(11-20) Al2CS surface (R3m, rhombohedral), 8.6 Å film by r2SCAN -> ionization energy 4.74 eV
antimony oxysulfide (Sb2OS2) (C2/m, monoclinic), 2D form, 2 layers by HSE06@PBE -> ionization energy 5.76 eV
gamma-InSe (R3m), sheet, 3 layers by PBE+D3(BJ) -> ionization energy 5.48 eV
lanthanum yttrium oxide (LaYO3) (P3m1, trigonal), (11-20) surface, 3.8 Å film by HSE06@PBE -> ionization energy 5.62 eV
thenardite (Na2SO4) (Fddd), (001) surface, 15.4 Å film by WC -> ionization energy 6.84 eV
(11-20) Cd2AsCl surface (P3m1, trigonal), 8.8 Å film by PBE+D3 -> ionization energy 5.11 eV
(11-20) MgPbSeTe surface (R3m, rhombohedral), 8.5 Å film by r2SCAN -> ionization energy 5.26 eV
(100) LiBeP surface (P4/nmm, tetragonal), 7.2 Å film by PBE+D3(BJ) -> ionization energy 4.33 eV
AlAs, (110) film, about 10 Å thick, with P for the outermost As by AM05 -> ionization energy 5.36 eV
beta-zirconium nitride chloride, 2D form, 2 layers by PBEsol -> ionization energy 6.61 eV
TiGeO4 (Cmmm), (010) surface, 16.3 Å film by vdW-DF2 -> ionization energy 7.88 eV
magnesium phosphide (Mg3P2) (P-3m1, trigonal), (11-20) surface, 6.2 Å film by r2SCAN -> ionization energy 4.77 eV
Nb2S5 (C2), (100) surface, 19.5 Å film by PBE -> ionization energy 6.29 eV
Ta2S5 (C2/m, monoclinic), 2D form, 2 layers by LDA -> ionization energy 6.07 eV
Ga2SeS (P-3m1, trigonal), 2D form, 1 layer by vdW-DF2 (remark: doubtful) -> ionization energy 6.35 eV
thallium pyrovanadate (Tl4V2O7) (P-3m1, trigonal), (10-10) surface, 15.8 Å film by r2SCAN -> ionization energy 5.90 eV
(010) BaSeS surface (Cc, monoclinic), 4.8 Å film by HSE06@PBE -> ionization energy 5.91 eV
orthorhombic BaF2 (Pnma), (001) surface, 16.0 Å film by PBE -> ionization energy 6.81 eV
Rb5H4Cl (I4/mmm), (001) surface, 9.3 Å film by PBE -> ionization energy 3.54 eV
lithium metasilicate (Li2SiO3) (Cmc21, orthorhombic), (110) surface, 4.7 Å film by PBEsol+D3 -> ionization energy 5.57 eV
yttrium orthoaluminate (YAlO3) (R-3c, rhombohedral), (11-20) surface, 10.5 Å film by PBEsol -> ionization energy 6.59 eV
(11-20) BaMgC2O6 surface (R-3m, rhombohedral), 5.0 Å film by PBE0@PBE -> ionization energy 8.25 eV
(10-10) wurtzite magnesium oxide surface, 8.6 Å film by PBE -> ionization energy 5.23 eV; vs experiment: MgO (Fm-3m): ionisation energy = 6.7 eV (MIES)
(11-20) Pb2SeTe surface (R-3m, rhombohedral), 4.4 Å film by LAK -> ionization energy 4.83 eV
WMoTe4 (C2/m, monoclinic), 2D form, 3 layers by PBE -> ionization energy 4.63 eV
(11-20) Al3PAsSb surface (P3m1, trigonal), 8.2 Å film by HSE06+D3(BJ) -> ionization energy 5.57 eV
(110) zinc-blende SiSn surface, 6.4 Å film, hydrogen-capped by RPBE -> ionization energy 4.61 eV
(010) AlTaN2O surface (Cc, monoclinic), 6.1 Å film by vdW-DF-cx -> ionization energy 4.89 eV
thallium(I) oxide (Tl2O), N atom occupying an O lattice site in a sheet, 11.1% N by PBEsol -> ionization energy 4.62 eV
LaCuOSe (P4/nmm), (100) surface, 8.0 Å film by HSE06 -> ionization energy 4.20 eV
1T-platinum disulfide, 2D form, 4 layers by LDA -> ionization energy 5.68 eV
wurtzite ZnO (P63mc), (10-10) surface, 5.7 Å film by HSE06@PBE -> ionization energy 7.40 eV; vs experiment: ionisation energy = 7.82 eV ((10-10) face)